Simulation summary

Within B3LYP, Ga3Pr3Ge2O10S3 (P-62c) is found to have an average volume per atom of 16.2 Å^3/atom. Within r2SCAN, Sr(OH)2 (strontium hydroxide) (Pnma) is found to have an average volume per atom of 11.6 Å^3/atom. Experiment gives CaCO3 (R-3c) an electronic permittivity of 2.17 (along c, infrared reflectance). aragonite CaCO3 (Pnma) was studied in PBEsol, where its high-frequency dielectric constant ε∞ equals 2.95. Experiment gives Pb2VO8Se2Cl (P21) a = 8.333, b = 5.317, c = 10.71 Å (single crystal, 293 K, single-crystal X-ray diffraction, on the paper's own axes). Within HSE06, Pb2VO8Se2Cl (P21) is found to have a lattice parameter a of 8.515 Å, a lattice constant b of 5.314 Å, a unit cell dimension c of 10.990 Å and a lattice angle β of 112.87 degrees. Within r2SCAN+D4, orthorhombic perovskite sodium manganese trifluoride is found to have a spin moment of manganese of 4.21 μ_B. Experiment gives NaF (Fm-3m) a band gap of 11.6 eV (NaCl structure). rock-salt sodium fluoride (Fm-3m) (structure relaxed at the r²SCAN level) was studied in G0W0 from r2SCAN, where its calculated band-gap energy equals 11.80 eV. Measurements on AlBr3 (P21/c) find a volume of 33.86 Å³/atom (diffraction). Within optB88-vdW, AlBr3 (aluminum bromide) (P21/c) is found to have an average volume per atom of 32.3 Å^3/atom. Within G0W0 from HSE06 with spin-orbit coupling, ZnMn2As2 (P-3m1) (structure relaxed at the r²SCAN level) is found to have a calculated band-gap energy of 1.14 eV. Within PBE0, CaIrO3 (calcium iridate) (Cmcm) is found to have a spin moment of iridium of 0.48 μ_B. When SnCu2Tl2S4 (Ibam) is measured, the volume is 22.58 Å³/atom (175 K, diffraction). Within LAK, SnCu2Tl2S4 (Ibam) is found to have an average volume per atom of 24.7 Å^3/atom. In the lab, Lu5Si3 (P63/mcm) shows a volume of 22.35 Å³/atom (diffraction). Lu5Si3 (P63/mcm) was studied in PBE+D3, where its average volume per atom equals 21.6 Å^3/atom. FeI2 (P-3m1) was studied in r2SCANh (remark: in its own antiferromagnetic order), where its magnetization M equals 0.00 μB per atom. When ZnAl2O4 (Fd-3m) is measured, the volume is 9.46 Å³/atom (diffraction). zinc aluminate spinel (Fd-3m) was studied in PBEsol, where its average volume per atom equals 9.5 Å^3/atom. As measured, ZnDyCsTe3 (Cmcm) has a band gap of 2.12 eV (orthorhombic, approximate). Within HSEsol, ZnDyCsTe3 (Cmcm) (remark: 4f levels left out) is found to have a calculated lowest direct bandgap of 2.02 eV. RbTiO(PO4) (rubidium titanyl phosphate) (Pna21) was studied in AM05, where its shear modulus of a randomly oriented polycrystal equals 50.5 GPa, its E_iso equals 125 GPa, its Poisson's ratio (polycrystalline average) equals 0.241, its single-crystal elastic constant C11 equals 150 GPa, its single-crystal elastic constant C12 equals 40.0 GPa and its single-crystal elastic constant C13 equals 45.3 GPa. Within LAK, cubic spinel cadmium chromite is found to have a spin moment of chromium of 2.51 μ_B. Experiment gives Na3PS4 (P-421c) a band gap of 4.05 eV (powder, UV-vis diffuse reflectance). Within PBE0, tetragonal sodium thiophosphate is found to have a calculated band-gap energy of 4.17 eV. Experimentally, LiBaF3 (Pm-3m) has a refractive index of 1.64 (at 193 nm). LiBaF3 (lithium barium fluoride) (Pm-3m) was studied in HSE06 (remark: of the electrons alone, at long wavelengths), where its real part of the refractive index equals 1.56 and its linear birefringence equals 0.000. In experiments on AgI (P63mc), the band gap is 2.8 eV (wurtzite, 300 K). Within DD-RSH-CAM with spin-orbit coupling, wurtzite silver iodide (r2SCAN+rVV10 optimized structure) is found to have a calculated lowest direct bandgap of 3.28 eV. Experiment gives MgTiO3 (R-3) a formation enthalpy of -1570 kJ/mol (298 K, Kubaschewski's thermochemical tables). Within BEEF-vdW, geikielite (MgTiO3) (R-3) is found to have a ΔEf of -2.99 eV/atom. Within revPBE+D3, anatase (titanium dioxide) is found to have a highest Γ phonon frequency (with NAC) of 843 1/cm. Experiment gives CaS (Fm-3m) a band gap of 4.4 eV. rock-salt calcium sulfide was studied in PBE0, where its calculated band-gap energy equals 4.11 eV. Within HSE06, LiYbW2O8 (P2/c) is found to have a ΔEf of -2.49 eV/atom. Within revPBE, Pb4B2O10S (P21/c) is found to have a lattice parameter a of 7.274 Å, a lattice constant b of 16.357 Å, a unit cell dimension c of 9.978 Å and a lattice angle β of 109.22 degrees. Within PBEsol, ZnWO4 (zinc tungstate) (P2/c) is found to have a single-crystal elastic constant C33 of 289 GPa, a single-crystal elastic constant C44 of 66.7 GPa and a single-crystal elastic constant C66 of 27.7 GPa. Experiment gives Se (P3221) a static permittivity of 8.5 (hexagonal, 300 K). Within PBE0, trigonal Se (P3221) is found to have a static dielectric constant κ of 5.4. When NiZr2 (I4/mcm) is measured, the C33 is 144.8 GPa (single crystal, 293 K), the C44 is 23.99 GPa (single crystal, 293 K) and the C66 is 9.66 GPa (single crystal, 293 K). CuAl2-type NiZr2 was studied in rev-vdW-DF2, where its single-crystal elastic constant C33 equals 167 GPa, its single-crystal elastic constant C44 equals 25.7 GPa and its single-crystal elastic constant C66 equals 8.3 GPa. As measured, NiWO4 (P2/c) has an ordered moment of 2.25 μB (single crystal, for Ni, single-crystal neutron diffraction). Within PBEsol, NiWO4 (nickel tungstate) (P2/c) is found to have a spin moment of nickel of 1.43 μ_B. Experimentally, Mn3O4 (I41/amd) has a bulk modulus of 137 GPa (hausmannite, powder, isothermal, K' assumed 4, diamond anvil cell XRD). Mn3O4 (manganese(II,III) oxide) (I41/amd) was studied in LAK, under hydrostatic pressure, where its bulk modulus K equals 135 GPa. Experimentally, ZrSe2 (P-3m1) has a band gap of 1.18 eV. Within LAK, CdI2-type zirconium diselenide is found to have a calculated band-gap energy of 0.97 eV. B2 ScAl (Pm-3m) was studied in AM05, where its ΔEf equals -0.46 eV/atom. In the lab, In3Yb (Pm-3m) shows a volume of 24.60 Å³/atom (diffraction). Within LAK, In3Yb (Pm-3m) is found to have an average volume per atom of 26.0 Å^3/atom.